Calculated properties

Task: estimate the DFT (PBEsol) result for the (010) face of marcasite-type iron diselenide (11.6 Å film) (remark: doubtful).
Answer: ionization potential 4.90 eV

Q: What does DFT (PBE) give for the (001) face of CrB-type tantalum monoboride (4.7 Å film)?
A: The work function is 3.87 eV.
When TaB (Cmcm) is measured, the work function is 2.89 eV.

Q: What does optB88-vdW give for orthorhombic germanium disulfide (GeS₂) [#43] (remark: doubtful: it includes the strain energy of another functional's geometry)?
A: The energy of formation is -0.40 eV per atom.
In experiments on GeS2 (P21/c), the formation enthalpy is -125 kJ/mol (at 298 K, by fluorine bomb calorimetry).

Q: What does DFT (r2SCAN) give for As substituting for Ge in LiAlGe [F-43m] (1 in 16)?
A: The density of states within about 0.4 eV of the Fermi level is 0.090 states/eV per atom.

Q: What does DFT (r2SCAN) give for the (11-20) face of hexagonal ordered Zr₀.₅Ti₀.₅N [#187] (4.6 Å film)?
A: The work function is 3.58 eV.

Q: What does DFT (r2SCAN) give for AlIn5WO12 [P1]?
A: The energy of formation is -2.12 eV per atom.

Q: What does DFT (PBEsol) give for the (11-20) face of trigonal Mg₂O₃Zn [#164] (6.0 Å film)?
A: The electron affinity is 3.47 eV.

Q: What does DFT (PBEsol) give for the (0001) face of hexagonal Rh₃W [#194] (10.8 Å film)?
A: The surface energy is 2.75 J/m².

Q: What does DFT (LDA) give for a neutral niobium-on-chromium antisite defect in cubic Laves phase Cr₂Nb (24-atom cell) (remark: doubtful: the average over energy may be far from the value at the Fermi level itself, and can even change the other way)?
A: The density of states within about 0.4 eV of the Fermi level is 0.987 states/eV per atom.

Q: What does RPBE give for the (10-10) face of wurtzite boron phosphide (11.1 Å film)?
A: The electron affinity is 4.30 eV.

Task: estimate the DFT (PBE) result for a substitutional lead impurity at the aluminum site in aluminum nitride (AlN) (under -1.5% of biaxial strain in the (0001) plane, 1 in 18).
Answer: lattice constant a 3.082 Å, lattice constant c 5.175 Å, mean distance from the doped site to its 4 nearest neighbours 2.234 Å and change in volume per atom 2.358 %

Q: What does DFT (PBEsol) give for a neutral vacant tungsten site in monoclinic strontium tungstate (SrWO₄) [#15] (24-atom cell) (remark: doubtful: it relaxed to a cell whose proportions differ from the given one's by over 8%)?
A: The calculated widest gap near the Fermi level is 1.741 eV and the calculated gap between filled and empty levels is 1.741 eV.

Task: estimate the PW91 result for MoWO6 [P4mm].
Answer: volume 14.4 Å³ per atom

Q: What does PET-OMAD-S (machine-learned potential) give for TaVC2 [P4/mmm]?
A: The volume is 10.0 Å³ per atom.

Q: What does SevenNet-0 (machine-learned potential) give for monoclinic ordered NbPSe₀.₅S₀.₅ [#5]?
A: The volume is 17.6 Å³ per atom.

Q: What does rev-vdW-DF2 give for Sc substituting for Zr in ZrOs2 [P63/mmc] (1 in 12) (remark: doubtful: it includes the strain energy of another functional's geometry)?
A: The substitution energy is 0.06 eV.

Task: estimate the PBE+D3(BJ) result for an atomically thin sheet of hexagonal gallium telluride [#194] (1 layer).
Answer: ionization potential 5.33 eV
Experiment gives GaTe (C2/m) an ionisation energy of 4.95 eV.

Task: estimate the DFT (PBEsol) result for Heusler Fe₂MnSi.
Answer: spin polarisation near the Fermi level 84.13 % and largest spin moment on one atom 2.429 μB

Task: estimate the DFT (LDA) result for a neutral vacant bismuth site (site 1 of 2) in rhombohedral BiSScTe₂ [#160] (30-atom cell, from the pure elements) (remark: doubtful: it includes the strain energy of another functional's geometry).
Answer: defect formation energy 1.48 eV

Q: What does DFT (r2SCAN) give for the (101) surface of PtS [P42/mmc] (12.1 Å film)?
A: The mean distance to the nearest neighbour is 2.284 Å, the distance between the film's outermost nuclei is 10.45 Å and the shortest distance between two atoms is 2.227 Å.

Q: What does r²SCAN+D4 give for a sheet of 4H-CdI2 [P63mc] (1 layer)?
A: The mean electron mass is 0.47 electron masses.

Task: estimate the r²SCAN+D3(BJ) result for rhombohedral bismuth telluride (Bi₂Te₃) [#166].
Answer: calculated smallest direct gap 0.470 eV
As measured, it has a smallest direct gap of 0.18 eV.

Q: What does DFT (PBEsol) give for YFeNi2Pt2 [Amm2]?
A: The mean distance from Pt to its 6 nearest neighbours is 2.540 Å.

Q: What does PET-OMAD-S (machine-learned potential) give for Zr substituting for Ta in TaSnSe4 [P-3m1] (1 in 4) (remark: doubtful: it includes the strain energy of another functional's geometry)?
A: The substitution energy is -1.86 eV.